Computed values

When LaRu2As2 (I4/mmm) is measured, the band gap is 0 eV (a metal, no gap). We ran r2SCAN+rVV10 on LaRu2As2 in I4/mmm and found that its calculated bandgap is 0.00 eV.
We ran r2SCAN on TlWCl6 in Cm and found that its atomic volume is 29.9 Å3/atom.